Simulation summary

Task: estimate the vdW-DF result for a two-dimensional (2D) nanosheet of gamma-gallium selenide in R3m, #160 (1 layer) (remark: doubtful: it includes the strain energy of another functional's geometry).
Answer: formation energy per atom -0.55 eV atom⁻¹

Task: estimate the DFT (PBEsol) result for cubic zirconium nitride.
Answer: density of states within about 0.2 eV of the Fermi energy 0.329 states/eV per atom and average Fermi velocity 10.38 10⁵ m/s

Task: estimate the HSE06 hybrid DFT result for a (001)-oriented film of LaBi (lanthanum bismuthide) (about 10 Å thick, with Ga for the outermost La) (remark: doubtful: this k-mesh is coarse for a metal).
Answer: work function 4.75 eV

Q: What does PET-OMat-S (machine-learned potential) give for the (10-10) surface of wurtzite MgTe in P63mc (7.9 Å film)?
A: The surface energy per unit area is 0.27 J/m2.

Task: estimate the PET-OMAD-S (machine-learned potential) result for the (100) face of ordered Hf$_{0.5}$Zr$_{0.5}$Si in Pmn2$_1$, #31 (7.5 Å film).
Answer: surface energy per unit area 2.00 J/m2

Task: estimate the DFT (PBE) result for the (11-20) face of Ni$_2$CoSi$_6$ in P-3m1, #164 (5.7 Å film).
Answer: mean NN distance 2.319 Å, film thickness (nucleus to nucleus) 4.008 Å and closest atom–atom distance 2.297 Å

Task: estimate the DFT (PBEsol) result for a neutral tin antisite on the sulfur site (site 3 of 3) in a sheet of Sn$_2$TaS$_5$Se (36-atom cell, from the pure elements) (remark: doubtful).
Answer: energy of formation 1.44 eV

Experiment gives bulk ZrTiO4 (alloy, Pbcn) a band gap of 3.65 eV (diffuse reflectance at room temperature).
Q: What does DFT (PBE) give for the (100) surface of ZrTiO4 in I-4m2 (5.8 Å film)?
A: The calculated minimum direct band gap is 2.809 eV.

Q: What does RPBE give for ordered ZnSe$_{0.5}$S$_{0.5}$ in P-4m2, #115?
A: The cell volume per atom is 22.6 Å³ per atom.

Q: What does DFT-LDA give for the (110) surface of PtNiSi in F-43m (9.7 Å film) (remark: doubtful: it includes the strain energy of another functional's geometry)?
A: The surface energy per unit area is 2.02 J/m2.

Q: What does DFT (PBE) give for Ba$_2$AlNbO$_6$ (barium aluminum niobate) in Pmm2, #25 (remark: doubtful)?
A: The calculated energy band gap is 0.55 eV.

Q: What does vdW-DF-cx give for a neutral Cu interstitial in SnPtSSe3 in P3m1 (24-atom cell)?
A: The density of states within about 0.4 eV of the Fermi energy is 0.233 states/eV per atom.

Task: estimate the DFT (PBE) result for the neutral arsenic vacancy in ordered InAs$_{0.25}$P$_{0.75}$ in P-43m, #215 (32-atom cell) (remark: doubtful).
Answer: total magnetic moment per cell 0.320 μ_B and largest local spin magnetic moment μ$_{spin}$ 0.013 μ_B

As measured, PbTe (Fm-3m) has an ionisation energy of 5 eV (sum of gap and electron affinity).
Q: What does DFT (PBE) give for the (110) surface of rock-salt PbTe in Fm-3m (9.1 Å film)?
A: The ionization potential is 4.80 eV.

Q: What does DFT (PBEsol) give for the (010) face of ordered PbS$_{0.6}$Se$_{0.4}$ in Immm, #71 (6.1 Å film) (remark: doubtful: it includes the strain energy of another functional's geometry)?
A: The surface energy per unit area is 0.18 J/m2.

Task: estimate the PBEsol+D3(BJ) result for a sheet of CNH6F in R3m (3 layers) (remark: doubtful).
Answer: ionization potential 7.78 eV

Task: estimate the r2SCAN meta-GGA result for the (001) face of trogtalite (cobalt diselenide) (11.7 Å film).
Answer: net magnetic moment μ 0.33 Bohr magnetons per atom

Q: What does r2SCAN meta-GGA give for ordered Ge$_{1.5}$Si$_{1.5}$N$_4$ in R-3m, #166 (remark: doubtful: it includes the strain energy of another functional's geometry)?
A: The formation energy per atom is -0.58 eV atom⁻¹.

Task: estimate the DFT (PBE) result for the neutral sulfur vacancy (site 1 of 5) in Zn$_5$HgS$_5$Te in P3m1, #156 (36-atom cell).
Answer: calculated HOMO-LUMO energy gap ΔE$_{HL}$ 0.000 eV

Task: estimate the r2SCAN meta-GGA result for a neutral Hf vacancy (site 2 of 2) in Hf3CN2 in C2/m (30-atom cell).
Answer: density of states within about 0.4 eV of the Fermi energy 0.200 states/eV per atom

Task: estimate the DFT (PBE) result for ordered In$_{0.4}$Ga$_{0.4}$Al$_{0.2}$As in Imm2, #44 (remark: doubtful: the gap is so narrow that the bands may be inverted).
Answer: electron effective mass 0.02 m0

Q: What does WC give for Sn3Si5 in P-43m?
A: The electron effective mass is 0.16 m0.

Q: What does r2SCAN meta-GGA give for the (10-10) face of ordered Si$_{0.5}$Ge$_{0.5}$ in P6$_3$mc, #186 (13.6 Å film, hydrogen-capped)?
A: The surface formation energy with respect to the bulk and H$_2$ molecules is 0.214 J/m2.

Q: What does DFT (PBE) give for Mg$_2$CaLi in P4/mmm, #123?
A: The wavenumber of the lowest-lying optical phonon at the Brillouin zone centre (negative if imaginary) is 143.2 cm-1.

Q: What does PET-OMat-S (machine-learned potential) give for the (001) face of MnKS$_2$ in C2/c, #15 (12.2 Å film)?
A: The surface energy per unit area is 0.52 J/m2.

Q: What does PBE+D3 give for the (0001) face of β-silicon nitride (4.4 Å film)?
A: The ionization potential is 5.66 eV.

Task: estimate the DFT (PBEsol) result for the (11-20) face of ordered AlP$_{0.5}$As$_{0.5}$ in P3m1, #156 (7.9 Å film) (remark: doubtful: it includes the strain energy of another functional's geometry).
Answer: surface energy per unit area 0.78 J/m2

Q: What does r2SCAN meta-GGA give for Al$_3$Ga$_2$InN$_6$ in Pm, #6?
A: The a-axis lattice constant is 5.537 Å, the b-axis length is 3.188 Å and the c is 7.829 Å.

Task: estimate the DFT (PBE) result for the neutral oxygen vacancy (site 4 of 6) in ordered Hf$_{0.75}$Zr$_{0.25}$O$_2$ in Amm2, #38 (24-atom cell).
Answer: largest displacement of a host atom 0.162 Å

Q: What does DFT-LDA give for MoSn$_2$VO$_8$ in Imm2, #44?
A: The net magnetic moment μ is 0.20 Bohr magnetons per atom.

When NiBr2 (R-3m) is measured, the ordered moment is 2 μB (CdCl2 type, for Ni).
Q: What does DFT-LDA give for NiBr$_2$ (nickel bromide) in R-3m, #166?
A: The largest local spin magnetic moment μ$_{spin}$ is 1.344 μ_B.

Q: What does DFT-LDA give for CoReP in Pnma, #62?
A: The density of states within about 0.4 eV of the Fermi energy is 0.818 states/eV per atom.